First-principles data

According to r2SCAN, N5 Ti1 Zr4 (110) (space group I4/m) (film thickness 5.0 Å) has a workfunction of 2.6 eV.

According to mBEEF, Se substituting for P (site 2 of 2) in RbP2H3O6 (space group P-1) (1 in 4) (remark: doubtful: it includes the strain energy of another functional's geometry) has a ΔE_sub of 5.9 eV.

According to PBEsol, NiAuIn4 (space group P4/mmm) has a formation energy of -0.2 eV/atom.

At the r2SCAN level, CoPt2Al4 (space group R-3m) shows an a-axis lattice constant of 4.169 Å and a c-axis lattice parameter of 20.31 Å.

At the r2SCAN level, Pt substituting for Rh in Ti3IrRhIn3 (space group P3) (1 in 6) shows a ΔE_sub of -0.3 eV.

At the PBEsol level, P-site As (AsP) (6-fold site) in Cr6 P4 Ti1 (space group P-6m2) (dopant: As, 12.5%) shows an a-axis lattice constant of 7.035 Å, a c-axis lattice parameter of 3.106 Å, an average distance from the impurity site to the 6 nearest atoms of 2.416 Å and a volume change per atom of 1.877 %.

According to HSE06, Nb-site Pt (PtNb) (site 2 of 2) in Ir1 Nb1 (space group Pmma) (site fraction 1/12) has a DOS within ~0.4 eV of E_F of 0.545 states/eV per atom.

According to r2SCAN, Ir3Ge7-type Mo3Sb7 has an a-axis lattice constant of 9.620 Å. Measurements on it find a = 9.551 Å (cubic Ir3Ge7-type, powder X-ray diffraction).

According to PBEsol, C1 Cr2 Rh2 (10-11) (space group R-3m) (film thickness 7.0 Å) has a DOS within ~0.2 eV of E_F of 1.038 states/eV per atom, an electron spin polarization in an energy window around E_F of 2.76 % and a max. atomic spin moment m_s of 1.026 μB.

At the r2SCAN level, Al3 Hf1 Pd4 (11-20) (space group R-3m) (film thickness 6.6 Å) shows a surface energy per unit area of 1.4 J/m².

According to HISS, C1 N3 Zr4 (space group P4/mmm) has a DOS within ~0.4 eV of E_F of 0.234 states/eV per atom.

At the PBEsol+DMFT level, Co2 Nb1 (space group Fd-3m) shows a long-time d-shell moment in the paramagnet (maximum over sites) of 0.236 μB and a largest instantaneous d-shell magnetic moment of 1.753 μB.

According to PBEsol, Au1 Ir2 Ti2 (space group P4/mbm) has a DOS within ~0.4 eV of E_F of 0.605 states/eV per atom.

According to vdW-DF3-opt2, Ba1 Cu1 La1 O4 (space group I4mm) has a DOS within ~0.4 eV of E_F of 0.270 states/eV per atom.

According to r2SCAN+SOC, C1 Si2 Sn1 (100) (space group Fmm2) (film thickness 12.8 Å) has an IP of 4.9 eV.

At the DD-RSH-CAM level, GeHfO3 (space group R3m) shows a calculated widest gap in the density of states around E_F of 5.503 eV and a calculated highest occupied to lowest unoccupied eigenvalue gap of 5.503 eV.

At the MS-B86bl level, Nb5 Ru3 (110) (space group P4/mmm) (film thickness 11.2 Å) shows a workfunction of 4.1 eV.

According to HSE06, Cu1 Ir1 Zn6 (space group Pmm2) has a DOS within ~0.4 eV of E_F of 0.240 states/eV per atom.

According to PBEsol, Ag3 P1 Te4 (100) (space group Pmn21) (film thickness 8.7 Å) has an electron affinity (EA) of 3.8 eV.

According to r2SCAN, Mo1 Pt3 (space group P4/mmm) has a DOS within ~0.4 eV of E_F of 0.777 states/eV per atom.

According to PBEsol, Zn substituting for W in WO3 (space group P-421m) (1 in 8) (remark: doubtful: the cell isn't fully relaxed) has a ΔE_sub of 10.9 eV.

At the HSE06 level, Al-site Ir (IrAl) in B2 CoAl (site fraction 1/16) shows a DOS within ~0.4 eV of E_F of 0.278 states/eV per atom.

According to r2SCAN, C3 Cr2 Ti2 (001) (space group C2/m) (film thickness 14.4 Å) (remark: doubtful) has a calculated band gap of 0.0 eV.

According to HSE06, zinkosite (ZnSO4) has a calculated widest gap in the density of states around E_F of 6.250 eV and a calculated highest occupied to lowest unoccupied eigenvalue gap of 6.250 eV.